First-principles data

- rhombohedral NaYTe₂ (R3m, no. 160): r2SCAN density ρ 4.68 g/cc, cohesive energy 3.99 eV/atom
- trigonal KAl(SO₄)₂ (anhydrous potassium alum) (P3̄, no. 147): r²SCAN+rVV10 G 36 GPa, modulus of elasticity 81 GPa
- CsAs4F13 (I-4): PBE heat of formation -2.26 eV/atom
- tetragonal CsAg₂As (P4/nmm, no. 129): r2SCAN heat of formation -0.32 eV/atom
- trigonal Zr₅O (P3̄, no. 147): r2SCAN magnetic moment 0.00 μB per atom
- rhombohedral Li₂Ni₃Te₂O₁₂ (R3̄, no. 148): r2SCAN heat of formation -1.28 eV/atom
- cubic Ca₃Co₃Fe₂O₁₂ (Ia3̄d, no. 230): r²SCAN+U magnetic moment 0.25 μB per atom
- monoclinic MgH₈SO₈ (C2, no. 5): a learned potential, on a structure that the potential relaxed and DFT didn't volume after relaxation with a machine-learning interatomic potential instead of DFT 8.46 A^3/atom, ΔE_f with both energy and relaxation from an ML potential instead of DFT -1.486 eV/atom, ML-potential decomposition energy (negative if stable, structure relaxed by the potential and not by DFT) 35 meV per atom [observed: MgH8SO8 (P21/c): volume 8.84 Å³/atom (diffraction); MgH8SO8 (P21/c): formation enthalpy -595.5 kcal/mol]
- Cr3Si-type Ti₃Hg: PBE G 69 GPa, modulus of elasticity 174 GPa
- monoclinic HfICl (C2/m, no. 12): r²SCAN+rVV10 heat of formation -1.33 eV/atom
- orthorhombic W₃CoB (Cmcm, no. 63): r2SCAN heat of formation 0.08 eV/atom
- La2CuRuO6 (P21/m): a study of an altermagnet's splitting in HSE06 (with r²SCAN's k-mesh correction) (remark: from a coarse k-mesh) average altermagnetic splitting ⟨ΔE⟩ from HSE06 0.011 eV
- hexagonal Sr₃Rh(CN)₃ (P6₃/m, no. 176): HSE06 calculated minimum direct band gap 1.81 eV
- orthorhombic KMn₃O₆ (Cmcm, no. 63): PBE cell volume per atom 13.8 A^3/atom
- cubic Cs₂WBr₆ (cesium hexabromotungstate(IV)) (Fm3̄m, no. 225): r²SCAN+rVV10 heat of formation -1.31 eV/atom [observed: formation enthalpy -1132 kJ/mol (single crystal, 298 K)]
- orthorhombic TlInBr₂ (Amm2, no. 38): AFQMC on cohesion (against r²SCAN) ΔE_coh (AFQMC − DFT) 0.18 eV/atom
- tetragonal CsAcCl₄ (P4/mmm, no. 123): PBE density ρ 3.95 g/cc, energy above the lowest-energy combination of other phases 25 meV per atom, cohesive energy 4.06 eV/atom
- orthorhombic Na₃PO₄ (sodium orthophosphate) (Pmn2₁, no. 31): HSE06 calculated minimum direct band gap 5.80 eV
- HT-CuCN (R3m): HSE06 calculated minimum direct band gap 4.07 eV
- Rh2In11 (Pm): r2SCAN cell volume per atom 25.2 A^3/atom
- tetragonal LiLuSe₂ (I4₁/amd, no. 141): HSE06 cell volume per atom 22.3 A^3/atom
- monoclinic AgMn₃O₆ (P2/m, no. 10): r²SCAN+U largest local moment 3.29 μ_B, μ_0M_s 0.09 T, energetic preference for ferromagnetism over the lowest-lying alternative ordering -14 meV per magnetic atom
- BaCdH4 (I41/a): r2SCAN calculated electronic band gap 2.72 eV
- orthorhombic MgIrF₇ (Imma, no. 74): r2SCAN heat of formation -2.37 eV/atom
- CoGaF7 (P-1): r²SCAN+U heat of formation -2.15 eV/atom
- AgCrSe2 (P63mc): r2SCAN calculated electronic band gap 0.56 eV [observed: AgCrSe2 (ordered layered phase, R3m): band gap 0.5 eV (single crystal, optical conductivity from reflectivity)]
- TlC4Br (Immm): r²SCAN+rVV10 cell volume per atom 17.4 A^3/atom
- tetragonal SrAuAl₂Ge (I4mm, no. 107): r2SCAN heat of formation -0.63 eV/atom
- tetragonal ZrMn₂Si₂ (I4/mmm, no. 139), double counting: fixed, kelvin: 600: PBEsol+DMFT at 600 K with a fixed double counting, paramagnetic gap in the paramagnetic DMFT spectral function 0.0 eV, largest dynamically screened local magnetic moment along a single axis in the paramagnetic phase (DMFT) 2.0 μ_B, largest instantaneous local magnetic moment along one axis from DMFT 2.63 μ_B
- monoclinic Ca₃P₃N₇ (P2/c, no. 13), gap: G0W0, wavelength: 589, thickness: 500: an independent-particle absorption spectrum (r²SCAN, shifted to G0W0's gap) calculated absorption onset offset E_onset − E_g 0.13 eV, refractive index at 589 nm 2.02, birefringence (λ = 589 nm) 0.051
- Fe3Al2Si3 (P-1): PBE magnetic moment 0.00 μB per atom
- orthorhombic NaCdVO₄ (Cmcm, no. 63): PBE density ρ 4.27 g/cc, energy above the lowest-energy combination of other phases -36 meV per atom, cohesive energy 4.81 eV/atom